{"compound": "CsYHgSe₃(110) surface", "space_group": "Cmcm", "system": "4.1 Å film", "method": "HSE06", "theoretical minimum direct band gap [eV]": 2.808, "lab value": "bulk CsYHgSe3 (Cmcm): band gap 2.54 eV (single crystal, (001) face, single-crystal optical absorption)"}